Computed values

KNaZrCl6 (P-31c) was studied in r2SCAN+rVV10, where its cell volume per atom equals 29.0 Å³/atom.

Rb3Ag3MgBr8 (R-3m) was studied in r2SCAN+rVV10, where its cell volume per atom equals 31.5 Å³/atom.

IrIn8Bi2 (P-1) was studied in r2SCAN, where its cell volume per atom equals 27.3 Å³/atom.

Within r2SCAN, Ca4Cu3Zn2As5 (P63/mmc) is found to have a cell volume per atom of 20.2 Å³/atom.

Within r2SCAN, Y4SiN3 (P63/mmc) is found to have a cell volume per atom of 16.8 Å³/atom.

Within r2SCAN, Ni3Ru2Pt4 (C2/m) is found to have a cell volume per atom of 13.5 Å³/atom.

MgGa2Br8 (C2/m) was studied in r2SCAN+rVV10, where its cell volume per atom equals 30.6 Å³/atom.

MgPtZn (P-62m) was studied in r2SCAN, where its cell volume per atom equals 16.6 Å³/atom.

Within r2SCAN+rVV10, Hg3GeSe2F6 (P-3m1) is found to have a cell volume per atom of 18.4 Å³/atom.

Rh4Zn3As (P4/mmm) was studied in r2SCAN, where its cell volume per atom equals 13.4 Å³/atom.

Ca3Cd2P4 (C2/m) was studied in r2SCAN, where its cell volume per atom equals 22.3 Å³/atom.

Li2AgBiCl6 (R3) was studied in r2SCAN, where its cell volume per atom equals 23.2 Å³/atom.

Within r2SCAN, La12Ga5Al (Immm) is found to have a cell volume per atom of 31.8 Å³/atom.

Within r2SCAN, ZrNiSi (Pnma) is found to have a cell volume per atom of 14.8 Å³/atom.

V2CrMn (Fm-3m) was studied in r2SCAN, where its cell volume per atom equals 12.7 Å³/atom.

Within r2SCAN, HfCoSi (P4/nmm) is found to have a cell volume per atom of 14.5 Å³/atom.

CuHgPO4 (C2/m) was studied in r2SCAN, where its cell volume per atom equals 13.8 Å³/atom.

V3Rh2Pt (P4/mmm) was studied in r2SCAN, where its cell volume per atom equals 13.7 Å³/atom.

Ba4SrMn2O9 (P321) was studied in r2SCAN+U, where its cell volume per atom equals 15.6 Å³/atom.

Cs3CoCl5 (I4/mcm) was studied in r2SCAN+U+rVV10, where its cell volume per atom equals 33.1 Å³/atom. In experiments on it, the volume is 32.97 Å³/atom (diffraction).

Tl2AgAsSe4 (P1) was studied in r2SCAN+rVV10, where its cell volume per atom equals 27.0 Å³/atom.

C10H10CrO5S (P-1) was studied in r2SCAN+rVV10, where its cell volume per atom equals 11.2 Å³/atom.

Sc5Bi3S (P63/mcm) was studied in r2SCAN, where its cell volume per atom equals 22.5 Å³/atom.

Eu2Ni4GeSi3 (P4mm) was studied in r2SCAN, where its cell volume per atom equals 15.9 Å³/atom.

Sr2BiPdO6 (P21/c) was studied in r2SCAN, where its cell volume per atom equals 13.7 Å³/atom.

Ba4GaAl3 (Pmm2) was studied in r2SCAN, where its cell volume per atom equals 37.2 Å³/atom.

CrPd2Cu2 (C2/m) was studied in r2SCAN, where its cell volume per atom equals 13.6 Å³/atom.

Within r2SCAN, In7Sn3Bi2 (P2/m) is found to have a cell volume per atom of 28.2 Å³/atom.

Within r2SCAN+rVV10, KAgAuBr6 (P1) is found to have a cell volume per atom of 32.4 Å³/atom.

Y2Ir7 (R-3m) was studied in r2SCAN, where its cell volume per atom equals 17.4 Å³/atom.

Within r2SCAN+rVV10, ZrI2Br (Cmcm) is found to have a cell volume per atom of 35.9 Å³/atom.

La2Ag5Al5 (Pmmm) was studied in r2SCAN, where its cell volume per atom equals 20.0 Å³/atom.